First-principles data

We ran PBEsol on Au$_5$Rh (C2/m) and found that its average DOS within approximately ±0.2 eV of the Fermi level is 0.657 states/eV per atom.
When BaAl2ZrO6 (P4/mmm) is calculated with SCAN, the calculated minimum direct band gap is 2.516 eV.
We ran rev-vdW-DF2 on WAl8 (I4/mmm) (+2% biaxial strain in the (001) plane) and found that its average DOS within approximately ±0.2 eV of the Fermi level is 0.474 states/eV per atom.
Experiment gives unstrained SnAg3 (Pmmn) a volume of 18.49 Å³/atom (diffraction). We ran HSE06 on ε-SnAg$_3$ (Pmmn) ((100) biaxial strain, ε = -2%) and found that its V/N is 19 Å^3/atom.
When NbHf$_4$CN$_4$ (R3m) is calculated with MACE-MPA-0 (machine-learned potential), the K$_0$ is 276 GPa.
When CaSe$_2$ (C2/c) is calculated with optB88-vdW, the formation energy is -1.4 eV per atom.
We ran HSE06+D3 on Al$_2$Ca$_2$S$_5$ (P$\bar{3}$m1) and found that its stiffness matrix element C33 is 38.56 GPa, its stiffness matrix element C44 is 12.47 GPa and its ν (Hill average) is 0.261.
We ran r²SCAN on Mg$_2$Pb$_4$Se$_5$Te (P$\bar{3}$m1) (lattice fixed to that of Pb$_4$Cd$_2$Se$_5$Te) and found that its Hill shear modulus is 26.86 GPa, its VRH Young's modulus is 67.97 GPa, its stiffness matrix element C11 is 77.67 GPa, its stiffness matrix element C12 is 31.21 GPa and its stiffness matrix element C13 is 34.10 GPa.
When C$_3$H$_{20}$N$_4$S$_{10}$ (Fmm2) (under 1.5 GPa pressure) is calculated with PBE0, the calculated energy gap is 3.2 eV.
When Al$_4$Ir$_2$Co (C2/m) is calculated with SevenNet-l3i5 (machine-learned potential), the V/N is 15 Å^3/atom.
When Pd$_2$BaAs$_2$ (C2/m) (under 3 GPa pressure) is calculated with BLYP (remark: doubtful), the average DOS within approximately ±0.2 eV of the Fermi level is 0.430 states/eV per atom.
When Rb3MnO4 (I-42m) is calculated with HSE06, the V/N is 21 Å^3/atom.
When Pb$_2$NiSr (Cmcm) (under 3 GPa pressure) is calculated with TM, the calculated energy gap is 0.0 eV.
When GaCo$_2$La (P6$_3$/mmc) is calculated with BEEF-vdW, the spin polarisation near the Fermi level is -46.31 % and the largest local spin magnetic moment μ$_{spin}$ is 0.643 μ_B.
When Zn$_4$Pd$_4$ScYSr$_2$ (C2/m) is calculated with PBEsol (remark: without LO-TO splitting), the top zone-centre optical mode is 212 1/cm.
When FeTeSe (P2/m) is calculated with HSEsol, the calculated minimum direct band gap is 0.660 eV.